We ran DFT-PBE on silicon(IV) selenide [I$\bar{4}$2d] and found that its cell volume per atom is 27.4 Å3/atom. Measurements on SiSe2 (Ibam) find a volume of 28.25 Å³/atom (diffraction).
When ordered MgS$_{0.8}$Se$_{0.2}$ [R3m] is calculated with DFT-PBEsol, the cell volume per atom is 23.2 Å3/atom.